DFT results

Crystal	Symmetry	Case	Method	Remark	Result	experiment
rhombohedral K$_3$SbTe$_3$	R3m	-	PBEsol	-	volume 37.8 Å^3/atom	K3SbTe3 (P213): volume = 40.09 Å³/atom (diffraction)
tetragonal Y$_2$Zr$_2$Ag	I4/mmm	-	rev-vdW-DF2	-	DOS within ~0.2 eV of E$_F$ 1.245 states/eV per atom	-
tetragonal SrCuSeF	P4/nmm	in the unit cell of SrCuSF	r2SCAN	without LO-TO splitting	maximum zone-center phonon frequency (no LO-TO splitting) 343 cm⁻¹	-
tetragonal Ga$_3$B$_4$P$_7$	I$\bar{4}$m2	under biaxial strain of -1% in the (100) plane	r2SCAN+D4	-	E$_{strain}$ 2.967 meV atom⁻¹; mean in-plane stress (negative in compression) -3.236 GPa	-
hexagonal MgTiAu$_2$Si$_2$	P$\bar{6}$m2	in the unit cell of MgScAu$_2$Si$_2$	PBEsol	-	magnetic moment per atom 0.04 μ_B/atom	-
SrCa2Ag	P4mm	-	HSE06	doubtful: it includes the strain energy of another functional's geometry	ΔE$_f$ -0.10 eV/atom	-
tetragonal RuCoNi$_2$Si$_8$	P4/mmm	-	PET-OMat-S (machine-learned potential)	-	K$_0$ 159 GPa	-
rhombohedral BaGeF$_6$	R$\bar{3}$m	-	PBEsol	without LO-TO splitting	maximum zone-center phonon frequency (no LO-TO splitting) 600 cm⁻¹	-
tetragonal Cs$_2$AsCl$_5$	I4mm	-	PBEsol	-	K$_0$ 11 GPa	-
HgZn3S3Se	R3m	-	HSE06	-	calculated smallest direct gap 1.764 eV	-
chalcopyrite CuAlSe$_2$	-	-	PET-OMat-S (machine-learned potential)	without LO-TO splitting	maximum zone-center phonon frequency (no LO-TO splitting) 351 cm⁻¹	-
trigonal KMgPCl$_6$	P312	under biaxial strain of +3.6% in the (10$\bar{1}$0) plane	LDA	-	calculated smallest direct gap 3.190 eV	-
rhombohedral LaAg$_2$Zn	R$\bar{3}$m	-	MACE-MPA-0 (machine-learned potential)	-	ΔE$_f$ -0.25 eV/atom	-
trigonal Mo$_3$TiC$_2$Ge$_2$	P3m1	-	PBEsol	-	lowest zone-center optical phonon frequency (negative if imaginary) 87.90 cm⁻¹; phonon contribution to the basal-plane electrical resistivity at room temperature 26.95 μΩ-cm; c-axis resistivity due to electron-phonon scattering at room temperature 53.69 μΩ-cm; electron-phonon coupling constant λ 0.636; electronic mean free path at room temperature 4.124 nm	-
tetragonal HfSc$_5$Ru$_4$Ga$_2$	I4/mmm	-	r2SCAN+D3(BJ)	-	ΔE$_f$ -0.76 eV/atom	-
Cd2Sn2As2BiSb	C2	at 1 GPa	r2SCAN	-	cell parameter a 14.10 Å; unit cell dimension b 6.248 Å; cell length c 6.419 Å; mass per unit volume 6.212 g/cm³; avg. NN distance r$_{NN}$ 2.691 Å; shortest Sn–X distance (X in the first shell) 2.652 Å	-
CuCrSe2	R3m	-	HSE12s	-	largest local spin magnetic moment μ$_{spin}$ 3.209 μB	-
trigonal Cu$_2$HfAs$_2$	P$\bar{3}$m1	-	PBEsol	-	elastic stiffness c33 187.3 GPa; elastic stiffness c44 33.44 GPa; VRH Poisson's ratio 0.346; polycrystalline longitudinal elastic wave velocity v$_l$ 4.505 km s⁻¹; transverse sound velocity v$_t$ of the polycrystalline aggregate 2.186 km s⁻¹; Debye temperature Θ$_D$ from the average sound velocity 286.9 K	-
trigonal CoNiCuSn$_2$	P3m1	-	HSE06	-	K$_0$ 135 GPa	-
trigonal Ti$_3$S$_5$O	P31m	-	r2SCAN+rVV10	doubtful: it includes the strain energy of another functional's geometry	energy of mixing ΔE$_{mix}$ (reference states: TiS$_2$ and TiO$_2$, both in space group P$\bar{3}$m1) 21.40 meV atom⁻¹	-
rhombohedral Mg$_2$Ga$_3$AlO$_8$	R3m	-	DD-r2SCANH	-	calculated energy gap 6.61 eV	-
tetragonal MoIr$_2$Cu	P4/mmm	-	rev-vdW-DF2	-	DOS within ~0.2 eV of E$_F$ 0.882 states/eV per atom; mean carrier speed at the Fermi energy 4.966 10⁵ m/s	-
tetragonal Ba$_2$PdH$_4$	I4/mmm	-	r2SCAN	-	lowest zone-center optical phonon frequency (negative if imaginary) 70.06 cm⁻¹	-
Lu2Se3	P21/m	-	PBEsol	doubtful	average high-frequency dielectric constant 9.416; static refractive index n(0) averaged over directions 3.068	-